When rhombohedral LiScTe2 (R-3m) is calculated with r2SCAN meta-GGA, the calculated lowest direct band-gap energy E_dir is 1.491 eV.
We ran HSE06 hybrid DFT on monoclinic CaSn4Se3S2 (Cm) and found that its calculated lowest direct band-gap energy E_dir is 0.675 eV.
We ran DD-RSH-CAM on tetragonal ordered Ba0.25Ca0.75Se (P4/mmm) and found that its calculated lowest direct band-gap energy E_dir is 3.498 eV.
We ran HSE06 hybrid DFT on SiGe4 (R3m) and found that its calculated lowest direct band-gap energy E_dir is 1.068 eV. Experimentally, Si0.2Ge0.8 (hexagonal (lonsdaleite, 2H) random alloy, P63/mmc) has a band gap of 0.57 eV (nanostructure, 4 K, photoluminescence).
We ran PBE0 on rhombohedral ordered In0.5Ga0.5S (R3m) (biaxially strained by -3% in the (0001) plane) and found that its calculated lowest direct band-gap energy E_dir is 3.356 eV.
We ran HSE06 hybrid DFT on tetragonal zinc tin phosphide (ZnSnP2) (P-4m2) (biaxially strained by -2% in the (001) plane) and found that its calculated lowest direct band-gap energy E_dir is 1.523 eV. In experiments on unstrained ZnSnP2 (I-42d), the band gap is 1.45 eV (298 K).
When trigonal silver aluminum telluride (AgAlTe2) (P3m1) is calculated with r2SCAN+D3(BJ), the calculated lowest direct band-gap energy E_dir is 0.872 eV. Experiment gives AgAlTe2 (chalcopyrite, I-42d) a band gap of 2.27 eV (direct).
When rhombohedral ordered TiPtGe0.5Si0.5 (R3m) (biaxially strained by -3% in the (0001) plane) is calculated with DSH+SOC, the calculated lowest direct band-gap energy E_dir is 1.938 eV.
When zinc oxide (ZnO) (+4.5% [0001]/[11-20] shear strain) is calculated with HSE06 hybrid DFT, the calculated lowest direct band-gap energy E_dir is 2.463 eV. Experiment gives unstrained ZnO (P63mc) a band gap of 3.37 eV (300 K).
When orthorhombic RbCu2VS4 (Ama2) (+6.75% [100]/[010] shear strain) is calculated with GLLB-SC, the calculated lowest direct band-gap energy E_dir is 2.083 eV. Experimentally, unstrained RbCu2VS4 (Ama2) has a band gap of 1.45 eV (optical measurement).
When orthorhombic ordered Mg0.25Zn0.75O (Pmm2) is calculated with TM, the calculated lowest direct band-gap energy E_dir is 1.110 eV. Experimentally, Mg0.25Zn0.75O (alloy, P63mc) has a band gap of 3.83 eV (film, optical absorption).
We ran r2SCAN meta-GGA on tetragonal Tl2HgSiSe4 (I-42m) and found that its calculated lowest direct band-gap energy E_dir is 1.228 eV.
We ran HSE06 hybrid DFT on Mg2Cd2STe3 (Cm) (at 0.5 GPa) and found that its calculated lowest direct band-gap energy E_dir is 2.083 eV.
When tetragonal copper gallium sulfide (CuGaS2) (P-4m2) (at the lattice parameters of CuGaSe2) is calculated with QSGW, the calculated lowest direct band-gap energy E_dir is 1.722 eV. When unstrained CuGaS2 (chalcopyrite, I-42d) is measured, the band gap is 2.4 eV.
We ran mBJ on tetragonal MgCu2SiS4 (I-42m) and found that its calculated lowest direct band-gap energy E_dir is 2.380 eV. Experimentally, MgCu2SiS4 (Pmn21) has a band gap of 3.2 eV (powder, UV/Vis/NIR diffuse reflectance).
We ran HSE06 hybrid DFT on wurtz-stannite copper zinc silicon sulfide (P = 10 GPa) and found that its calculated lowest direct band-gap energy E_dir is 3.097 eV. Experiment gives Cu2ZnSiS4 (wurtz-stannite, Pmn21) at ambient pressure a smallest direct gap of 3.39 eV (single crystal, E perpendicular to c, extrapolated to 0 K, piezoreflectance).
We ran GW (G0W0@HSE06) on trigonal Ba3SrNb2O9 (P-3m1) (uniaxially strained by +2% along [11-20]) and found that its calculated lowest direct band-gap energy E_dir is 4.995 eV.
When monoclinic HgTl2PbCl4 (C2/m) (-3% (100) biaxial strain, out-of-plane dimension fixed) is calculated with GW (G0W0@HSE06), the calculated lowest direct band-gap energy E_dir is 3.772 eV.
When BN (P-6m2) (-1.5% uniaxial strain along [1-100]) is calculated with HSE06 hybrid DFT, the calculated lowest direct band-gap energy E_dir is 5.902 eV. As measured, BN (hexagonal (layered), P63/mmc) has a smallest direct gap of 6.42 eV (film, 300 K, photocurrent excitation spectroscopy).
We ran WC on tetragonal Cs2CaMgBi2 (P-4m2) and found that its calculated lowest direct band-gap energy E_dir is 0.710 eV.
We ran ωB97X on tetragonal ordered PbS0.25Se0.5Te0.25 (P4/mmm) (biaxially strained by +1% in the (001) plane) and found that its calculated lowest direct band-gap energy E_dir is 4.328 eV.
We ran PBEsol+D3(BJ) on orthorhombic ordered Zn0.5Hg0.5S (Pmn21) (biaxially strained by -1.5% in the (001) plane) and found that its calculated lowest direct band-gap energy E_dir is 0.433 eV.
We ran DFT (PBEsol) on monoclinic Rh4As4SO3 (Cm) and found that its calculated lowest direct band-gap energy E_dir is 0.587 eV.
When aluminum arsenide (AlAs) (biaxially strained by -1% in the (111) plane) is calculated with HSE06 hybrid DFT, the calculated lowest direct band-gap energy E_dir is 2.962 eV. In experiments on unstrained AlAs (zincblende, F-43m), the smallest direct gap is 3.0 eV.